Relaxed structures from a DFT study of K on Al's site in AlSb (F-43m)

They can include metastable forms and reference structures, such as a clean host or a free molecule. Learned potentials proposed many of the starting structures, and made any amorphous part.

A periodic cell (Al26KSb27, charge +2), relaxed in DD-RSH-CAM:
54
Lattice="9.2372 0 -9.2372 0 9.2372 -9.2372 9.2372 9.2372 0" pbc="T T T"
Al 12.208 12.194 -18.394
Al 15.445 15.442 -18.446
Sb 10.474 10.495 -17.222
Sb 13.833 13.835 -17.006
Sb 16.938 16.86 -16.723
Al 12.128 9.269 -15.564
Sb 13.709 10.784 -14.063
Sb 10.743 13.767 -14.083
Sb 13.919 16.96 -13.977
Sb 16.908 13.852 -13.869
Sb 10.844 7.725 -13.788
Sb 7.751 10.841 -13.795
Al 12.238 12.294 -12.461
Al 6.236 6.284 -12.38
Al 15.214 9.353 -12.436
Al 9.319 15.214 -12.405
Al 9.268 9.256 -12.296
Al 9.268 3.204 -12.236
Al 12.365 6.194 -12.224
Al 3.256 9.164 -12.248
Al 6.197 12.322 -12.215
Sb 16.26 11.472 -11.157
Sb 13.751 13.984 -11.025
Sb 11.445 16.224 -11.038
Sb 7.734 7.732 -10.751
Sb 10.807 10.816 -10.78
Sb 10.82 4.663 -10.673
Sb 13.9 7.779 -10.721
Sb 4.652 10.774 -10.675
Sb 7.761 13.875 -10.71
Al 9.243 6.207 -9.194
Al 6.208 9.23 -9.185
Al 12.319 9.294 -9.215
Al 9.274 12.3 -9.202
Al 5.967 3.345 -9.034
Al 3.208 6.05 -8.837
Sb 10.79 7.753 -7.676
Sb 7.74 10.777 -7.651
Sb 7.71 4.71 -7.612
Sb 13.814 10.822 -7.624
Sb 4.731 7.73 -7.548
Sb 10.793 13.716 -7.527
Al 9.248 2.919 -6.336
Al 12.342 6.16 -6.227
Al 6.139 12.335 -6.213
Al 6.245 0.134 -6.146
Al 0.12 6.169 -6.069
Al 9.269 9.255 -6.096
Al 6.209 6.172 -5.973
Al 3.088 3.001 -5.918
Sb 4.644 4.616 -4.488
Sb 7.763 7.761 -4.482
Sb 10.749 10.679 -4.388
K 8.879 8.893 -1.24

A periodic cell (Al26KSb27, charge +1, net moment 1 μB), relaxed in DD-RSH-CAM:
54
Lattice="9.2372 0 -9.2372 0 9.2372 -9.2372 9.2372 9.2372 0" pbc="T T T"
Sb 10.533 10.616 -17.174
Sb 13.752 13.708 -16.96
Sb 16.252 16.665 -16.276
Al 12.205 9.354 -15.505
Al 15.36 12.285 -15.374
Al 9.155 6.173 -15.219
Sb 10.751 13.717 -13.957
Sb 10.765 7.786 -13.858
Sb 13.844 10.711 -13.864
Sb 13.859 16.737 -13.876
Sb 7.707 10.906 -13.761
Sb 16.943 13.72 -13.773
Al 12.333 12.287 -12.353
Al 12.292 6.233 -12.308
Al 9.219 9.27 -12.291
Al 9.253 2.993 -12.203
Al 6.227 6.072 -12.249
Al 15.477 9.342 -12.234
Sb 11.424 16.666 -11.452
Sb 10.786 4.642 -10.79
Sb 7.703 7.709 -10.769
Sb 13.844 7.779 -10.777
Sb 10.755 10.837 -10.77
Sb 4.714 10.902 -10.765
Sb 13.932 13.727 -10.772
Sb 7.75 14.059 -10.719
Sb 17.127 10.657 -10.582
Al 3.247 6.176 -9.312
K 9.207 17.06 -9.257
Al 6.27 3.002 -9.225
Al 12.172 2.973 -9.249
Al 9.231 6.141 -9.243
Al 15.201 6.154 -9.174
Al 6.185 9.27 -9.25
Al 12.277 9.269 -9.236
Al 9.231 12.393 -9.241
Sb 10.7 14.075 -7.769
Sb 7.684 4.644 -7.686
Sb 10.759 7.707 -7.716
Sb 4.616 7.786 -7.706
Sb 7.707 10.836 -7.714
Sb 13.739 10.911 -7.723
Al 9.228 2.977 -6.299
Al 3.022 3.297 -6.211
Al 12.236 6.063 -6.241
Al 6.166 6.234 -6.179
Al 9.243 9.268 -6.193
Al 5.978 0.339 -5.997
Sb 10.764 10.9 -4.727
Sb 4.61 4.739 -4.625
Sb 7.699 7.779 -4.628
Al 3.26 0.32 -3.264
Al 9.297 6.155 -3.267
Al 6.192 3.287 -3.042

A periodic cell (Al26KSb27), relaxed in DD-RSH-CAM:
54
Lattice="9.2372 0 -9.2372 0 9.2372 -9.2372 9.2372 9.2372 0" pbc="T T T"
Al 12.16 12.179 -18.437
Sb 10.537 10.531 -17.173
Sb 13.751 13.718 -16.973
Sb 16.254 16.692 -16.275
Al 12.222 9.374 -15.491
Al 9.275 12.181 -15.55
Al 15.361 12.305 -15.374
Al 9.139 6.19 -15.213
Sb 10.735 13.724 -13.959
Sb 10.775 7.784 -13.852
Sb 13.846 10.724 -13.864
Sb 13.854 16.781 -13.87
Sb 7.712 10.919 -13.763
Sb 16.957 13.725 -13.768
Al 12.334 12.307 -12.353
Al 6.21 6.074 -12.263
Al 12.271 6.209 -12.29
Al 9.219 9.27 -12.292
Al 15.472 9.371 -12.238
Al 18.424 12.186 -12.182
Sb 11.422 16.706 -11.444
Sb 10.768 4.59 -10.782
Sb 7.703 7.701 -10.771
Sb 13.837 7.777 -10.792
Sb 10.753 10.846 -10.769
Sb 4.715 10.918 -10.755
Sb 13.936 13.729 -10.757
Sb 7.749 14.09 -10.724
Sb 17.149 10.544 -10.561
Al 3.254 6.193 -9.332
Al 15.528 12.193 -9.294
K 9.21 17.041 -9.251
Al 9.229 6.119 -9.244
Al 15.199 6.177 -9.161
Al 6.187 9.27 -9.249
Al 12.276 9.267 -9.238
Al 9.23 12.416 -9.243
Sb 10.702 14.104 -7.77
Sb 7.691 4.59 -7.705
Sb 10.758 7.698 -7.718
Sb 4.624 7.784 -7.697
Sb 7.71 10.845 -7.715
Sb 13.74 10.928 -7.738
Al 3.014 3.306 -6.221
Al 12.249 6.069 -6.225
Al 6.187 6.211 -6.201
Al 9.243 9.266 -6.193
Al 5.997 0.361 -6.024
Sb 10.749 10.92 -4.728
Sb 4.611 4.742 -4.628
Sb 7.684 7.778 -4.634
Al 9.315 6.182 -3.27
Al 3.23 0.351 -3.24
Al 6.199 3.297 -3.035

A periodic cell (Al26KSb27, charge -1, net moment 1 μB), relaxed in DD-RSH-CAM:
54
Lattice="9.2372 0 -9.2372 0 9.2372 -9.2372 9.2372 9.2372 0" pbc="T T T"
Al 12.166 12.204 -18.425
Sb 10.552 10.574 -17.144
Sb 13.731 13.751 -16.959
Sb 16.245 16.428 -16.242
Al 12.237 9.376 -15.486
Al 9.32 12.249 -15.53
Al 15.364 12.338 -15.377
Al 9.213 6.112 -15.238
Sb 10.788 7.765 -13.866
Sb 13.849 10.75 -13.865
Sb 10.771 13.807 -13.948
Sb 13.868 17.001 -13.886
Sb 7.738 10.901 -13.833
Sb 16.948 13.757 -13.751
Al 12.34 12.345 -12.353
Al 6.161 6.176 -12.337
Al 12.29 6.204 -12.294
Al 9.23 9.279 -12.321
Al 15.47 9.379 -12.246
Al 18.415 12.213 -12.184
Sb 11.231 16.746 -11.23
Sb 10.767 4.613 -10.775
Sb 7.698 7.729 -10.788
Sb 13.862 7.762 -10.789
Sb 10.777 10.836 -10.786
Sb 4.665 10.897 -10.76
Sb 13.936 13.809 -10.787
Sb 7.738 13.999 -10.763
Sb 17.126 10.591 -10.571
Al 3.21 6.183 -9.305
Al 6.171 9.284 -9.254
Al 15.516 12.259 -9.329
Al 15.23 6.107 -9.21
Al 9.236 6.168 -9.247
Al 12.313 9.28 -9.238
Al 9.242 12.383 -9.244
K 9.076 17.154 -9.127
Sb 7.707 4.62 -7.713
Sb 10.776 7.73 -7.711
Sb 4.623 7.774 -7.697
Sb 7.702 10.841 -7.705
Sb 13.824 10.907 -7.749
Sb 10.763 14.002 -7.746
Al 3.066 3.217 -6.191
Al 6.198 6.222 -6.195
Al 12.319 6.172 -6.173
Al 9.251 9.284 -6.173
Al 6.119 0.232 -6.132
Sb 10.757 10.897 -4.667
Sb 4.628 4.725 -4.631
Sb 7.697 7.776 -4.617
Al 3.177 0.223 -3.181
Al 9.304 6.181 -3.208
Al 6.187 3.213 -3.07

A periodic cell (Al26KSb27, charge -2), relaxed in DD-RSH-CAM:
54
Lattice="9.2372 0 -9.2372 0 9.2372 -9.2372 9.2372 9.2372 0" pbc="T T T"
K 17.9 17.584 -17.94
Sb 10.609 10.684 -17.097
Sb 13.729 13.721 -17.002
Sb 16.068 16.076 -16.084
Al 12.249 9.367 -15.502
Al 15.371 12.321 -15.404
Al 12.352 15.391 -15.417
Sb 10.783 7.732 -13.923
Sb 13.85 10.748 -13.879
Sb 7.719 10.842 -13.909
Sb 10.77 13.865 -13.914
Sb 16.972 13.723 -13.767
Sb 13.783 17.022 -13.824
Al 9.229 9.258 -12.37
Al 12.336 12.343 -12.367
Al 15.384 15.395 -12.398
Al 12.318 6.205 -12.339
Al 15.473 9.372 -12.27
Al 9.355 15.471 -12.346
Al 18.454 12.214 -12.222
Sb 10.782 4.636 -10.811
Sb 7.686 7.712 -10.831
Sb 13.899 7.734 -10.802
Sb 4.625 10.836 -10.818
Sb 10.784 10.797 -10.815
Sb 7.747 13.938 -10.823
Sb 13.889 13.867 -10.809
Sb 10.803 17.025 -10.808
Sb 17.062 10.7 -10.63
Al 12.339 15.465 -9.371
Al 12.192 2.975 -9.25
Al 9.239 6.18 -9.272
Al 6.153 9.267 -9.285
Al 12.339 9.261 -9.257
Al 15.46 12.318 -9.34
Al 9.246 12.353 -9.269
Sb 10.809 13.932 -7.772
Sb 7.702 4.644 -7.726
Sb 10.795 7.715 -7.719
Sb 4.594 7.753 -7.736
Sb 7.702 10.804 -7.729
Sb 13.877 10.846 -7.746
Al 9.319 3.07 -6.258
Al 3.089 3.142 -6.202
Al 6.192 6.245 -6.205
Al 9.256 9.269 -6.177
Al 6.108 0.048 -6.14
Al 9.236 15.281 -6.077
Sb 4.643 4.691 -4.662
Sb 7.718 7.757 -4.605
Sb 10.789 10.836 -4.646
Al 3.042 0.045 -3.072
Al 6.186 3.141 -3.11
Al 6.047 6.045 -0.015

A periodic cell (Al26KSb27, charge -1, net moment 1 μB), relaxed in DD-RSH-CAM:
54
Lattice="9.2372 0 -9.2372 0 9.2372 -9.2372 9.2372 9.2372 0" pbc="T T T"
Sb 10.54 10.575 -17.127
Sb 13.705 13.713 -16.959
Sb 16.189 16.376 -16.209
Al 12.222 9.358 -15.481
Al 9.299 12.253 -15.518
Al 15.353 12.312 -15.379
Al 9.195 6.089 -15.239
Sb 10.766 7.747 -13.867
Sb 13.829 10.742 -13.862
Sb 10.752 13.807 -13.931
Sb 13.858 16.964 -13.894
Sb 7.72 10.885 -13.833
Sb 16.935 13.73 -13.748
Al 12.285 6.196 -12.3
Al 9.215 9.265 -12.321
Al 12.32 12.333 -12.35
Al 15.391 15.39 -12.334
Al 15.45 9.363 -12.25
Al 18.421 12.201 -12.191
Sb 11.138 16.846 -11.151
Sb 10.761 4.61 -10.781
Sb 7.687 7.711 -10.791
Sb 13.85 7.747 -10.78
Sb 10.76 10.823 -10.785
Sb 4.656 10.876 -10.774
Sb 13.899 13.818 -10.789
Sb 7.731 13.992 -10.763
Sb 17.08 10.618 -10.584
Al 3.169 6.204 -9.322
Al 6.159 9.269 -9.259
Al 15.481 12.28 -9.322
Al 12.149 2.941 -9.207
Al 15.204 6.07 -9.209
Al 9.224 6.154 -9.248
Al 12.297 9.268 -9.238
Al 9.228 12.373 -9.243
K 8.962 17.197 -9.085
Sb 13.807 10.897 -7.751
Sb 10.747 14 -7.756
Sb 7.687 4.625 -7.703
Sb 10.765 7.713 -7.712
Sb 4.604 7.767 -7.703
Sb 7.692 10.823 -7.71
Al 3.051 3.215 -6.199
Al 12.298 6.144 -6.18
Al 6.179 6.229 -6.188
Al 9.243 9.272 -6.175
Al 6.099 0.216 -6.133
Sb 10.759 10.882 -4.675
Sb 4.618 4.714 -4.634
Sb 7.694 7.769 -4.613
Al 3.181 0.193 -3.203
Al 9.309 6.197 -3.183
Al 6.177 3.206 -3.071
